First-principles data

Formula & Symmetry & Case & experimental value & Method & Remark & Result \\
\hline
tetragonal TaVCrCo & I4/mmm, #139 & - & - & PBEsol+DMFT & - & maximum PM-phase persistent d-shell moment 0.467 μ_B; maximum instantaneous local moment of a d shell 1.897 μ_B; m*/m$_{band}$ 1.498 \\
monoclinic Ti$_{2}$V$_{3}$C$_{4}$ & C2/m, #12 & - & - & HISS & - & theoretical band gap 0.0 eV \\
Y2Ir5P2 & P4/mmm & neutral P interstitial, 36-atom cell & - & HSE06 & - & density of states N(E) averaged over approximately E$_{F}$ ± 0.4 eV 0.190 states/eV per atom \\
Mg2Rh6C & Fm-3m & (111) surface, 4.5 Å film & - & vdW-DF2 & doubtful: it includes the strain energy of another functional's geometry & surface energy γ 1.5 J/m² \\
BaWFeP2 & I-4m2 & (100) surface, 5.8 Å film & - & PBEsol+DMFT & - & theoretical band gap 0.0 eV \\
Y3Au2Al & P4/mmm & neutral B interstitial, 24-atom cell & - & PBEsol & - & density of states N(E) averaged over approximately E$_{F}$ ± 0.4 eV 0.586 states/eV per atom \\
cubic Yb$_{4}$As$_{3}$ & I-43d, #220 & neutral arsenic vacancy (V$_{As}$), supercell size: 28 atoms & - & MS2 & - & density of states N(E) averaged over approximately E$_{F}$ ± 0.4 eV 0.355 states/eV per atom \\
orthorhombic Mn$_{2}$HfWO$_{8}$ & Cmmm, #65 & - & - & LDA+U & not the ground state & max. atomic spin moment m$_{s}$ 3.813 μ_B \\
Bi3GaS3Se3 & Pm & - & - & MACE-MPA-0 (machine-learned potential) & doubtful: it includes the strain energy of another functional's geometry & ΔE$_{f}$ -0.4 eV/atom \\
tetragonal U$_{2}$Rh$_{2}$In & P4/mbm, #127 & (100)-oriented surface, 3.8-Å-thick slab & bulk U2Rh2In (P4/mbm): band gap = 0 eV (a metal, no gap) & BEEF-vdW & - & theoretical band gap 0.0 eV \\
iron diboride (FeB$_{2}$) & - & (10-10) thin film, around 10 angstroms thick, outermost iron swapped out for manganese & - & PBEsol & - & ⟨d$_{NN}$⟩ 1.827 Å; distance between the outermost atomic planes 7.772 Å; shortest interatomic distance between a substituted site and the remainder of the film 2.014 Å \\
tetragonal WPd$_{4}$ & I4/m, #87 & (001)-oriented surface, 7.6-Å-thick slab & - & PBEsol & - & surface energy γ 2.4 J/m² \\